Calculated properties

crystal	symmetry	case	method	mean atomic volume [Å³ per atom]	measured
ScRu3Ge	P-6	-	r²SCAN	15.4	-
Ba2Ga4Ge13	Fd-3m	no spin	r²SCAN	24.8	-
Er(OH)Se	Pnma	-	r2SCAN+rVV10	15.9	-
ZnGeSiO5	Pnnm	-	r²SCAN	11.7	-
Cs3MgInSn3	P21/m	-	r²SCAN	46.3	-
NaBaTaReO6	F-43m	-	r²SCAN	12.8	-
Tl4SnS3	Pna21	-	r2SCAN+rVV10	27.5	Tl4SnS3 (P4/ncc): volume = 27.26 Å³/atom (diffraction)
ThVO4	I41/amd	-	HSE	14.5	-
PbNi2TiO6	R3	-	r2SCAN+U	11.0	-
GeIrO3	P21/c	-	r²SCAN	10.3	-
Sr3SnO4	Pbcm	-	r²SCAN	17.3	-
GeVF5	C2/c	-	r2SCAN+U	14.1	-
MgRu2O5	P-1	-	r²SCAN	10.8	-
Fe5AlB2	I4/mcm	-	r²SCAN	10.2	-
WSiB	P63mc	-	r²SCAN	12.1	-
HfGe3	Cmcm	-	r²SCAN	18.9	-
Bi2GeSe5	P-3m1	-	r2SCAN+rVV10	28.9	-
Ba2GaSe3	C2/c	-	r²SCAN	32.9	-
Zr2VSi	P4/n	-	r²SCAN	18.1	-
Sr3Cu2O4	C2/m	-	r²SCAN	15.6	-
AlWO4	C2/m	-	r2SCAN+U	9.9	volume = 9.78 Å³/atom (diffraction)
CrSBr (chromium sulfide bromide)	Pmmn	-	r2SCAN+rVV10	22.2	-
Sn2IrO6	P42/mnm	-	r2SCAN+rVV10	11.6	-
SrPtSe2	C2/m	-	r²SCAN	26.5	-